- Zr3Mg [P-6m2, #187]: WC calculated E_gap 0.0 eV
- MgTe [R-3m, #166], -1% uniaxial strain along [11-20]: r²SCAN+D3(BJ) softest optical mode frequency at q = 0 (negative if unstable) 62.44 cm⁻¹, lattice thermal conductivity (κxx + κyy + κzz)/3 at 300 K 7.234 W/(m·K), κL perpendicular to c at 300 K 10.05 W/(m·K), phonon thermal conductivity along the c-axis at 300 K 1.609 W/(m·K), lattice thermal conductivity (κxx + κyy + κzz)/3 at 300 K with one isotope per element 7.451 W/(m·K)
- VW3Se4Te4 [Pmm2, #25]: r²SCAN+rVV10 ρ_calc 8.525 g/cm^3, mean NN distance 2.582 angstrom, unit-cell parameter a 3.429 angstrom, unit-cell parameter b 13.64 angstrom, unit-cell edge length c 5.948 angstrom, average distance from the V site to its 6 nearest neighbors 2.571 angstrom
- Mg2Ge [P4/nmm]: LAK average DOS within approximately ±0.2 eV of the Fermi level 0.258 states/eV per atom
- SrCa3Ag6Ga2 [R3m]: r2SCAN meta-GGA ρ_calc 6.273 g/cm^3, mean NN distance 2.964 angstrom, unit-cell parameter a 5.771 angstrom, unit-cell edge length c 27.39 angstrom, average distance from the Ag site to its 6 nearest neighbors 2.865 angstrom
- B3N2P [Imm2, #44], +3.6% biaxial strain in the (100) plane: AM05 (remark: doubtful: the gap is so narrow that the bands may be crossed or inverted) calculated Eg (direct) 0.093 eV
- BaPb3S4 [Cmmm], +0.8% uniaxial strain along [010]: r2SCAN meta-GGA first-shell Pb bond distance (max.) 3.068 angstrom, strain averaged over the two transverse directions -0.098 %
- MnAl2Te4 [I-42m]: HSE06 hybrid DFT unit-cell parameter a 5.957 angstrom, unit-cell edge length c 12.66 angstrom, ρ_calc 4.576 g/cm^3, mean NN distance 2.658 angstrom, minimum first-shell distance around Te 2.642 angstrom, first-shell Te bond distance (max.) 2.756 angstrom
- InAl4BP6 [P3m1]: HLE17 hole conductivity effective mass (directional harmonic mean) 0.360 m0
- SnTiLi4N4 [C2/m, #12]: GGA-PBEsol hole conductivity effective mass (directional harmonic mean) 0.557 m0, GH 100.8 GPa, Young's modulus (Voigt–Reuss–Hill average) 239.2 GPa, highest Γ-point phonon frequency of the simulation cell 635.0 cm⁻¹, Poisson's ratio (Hill) 0.187, longitudinal acoustic velocity (polycrystalline average) 7.680 km s⁻¹
- SnCdPb2Te4 [R-3m, #166]: GGA-PBEsol mean atomic volume 31 Å3/atom
- α-Sn [Fd-3m]: GFN1-xTB (tight binding) mean atomic volume 34 Å3/atom; vs experiment: volume = 34.19 Å³/atom (diffraction)